Computed values

| Compound | Space group | System | Method | Remark | Result | measured |
|---|---|---|---|---|---|---|
| NiAs-type palladium monoantimonide | - | at the lattice parameters of TiSb | GGA-PBEsol | - | average nearest-neighbor distance 2.774 angstrom; mean Pd-site bond distance (CN = 8) 2.856 angstrom | - |
| NaBiO₂ | P2₁/m, monoclinic | - | GGA-PBEsol | doubtful: it includes the strain energy of another functional's geometry | ΔH_f -1.30 eV atom⁻¹ | - |
| GdIn₃ | Pm3̄m, cubic | - | LDA+U | doubtful | average band velocity magnitude at E_F 6.412 10⁵ m/s; spin polarization around the Fermi energy -6.33 % | - |
| monoclinic ZrO2 | P21/c | -1.2% uniaxial strain along [100] | rigid-ion Morse (force field) | - | atomic volume 11.7 Å3/atom | unstrained ZrO2 (P21/c): volume = 11.72 Å³/atom (diffraction) |
| rock salt caesium hydride | Fm3̄m, cubic | - | PBE0@PBE | - | theoretical minimum vertical band gap 3.847 eV | band gap = 4.4 eV (at zero pressure) |
| Tl₂ClBr | P4/mmm, tetragonal | - | SevenNet-0 (machine-learned potential) | - | single-crystal elastic constant C44 4.01 GPa | - |
| Zn₂SeTe | R3m, rhombohedral | uniaxial [0001] strain of -1% | Stillinger-Weber (force field) | - | lowest q = 0 optical phonon frequency ν_opt (minus sign if imaginary) 76.33 cm^-1 | - |
| AuAl₅S₈ | F4̄3m, cubic | - | AM05 | - | Hill-averaged Poisson ratio 0.328; aggregate compressional wave velocity V_P 6.066 km s⁻¹; v_t (polycrystal) 3.069 km s⁻¹; θ_D^el 387.3 K | - |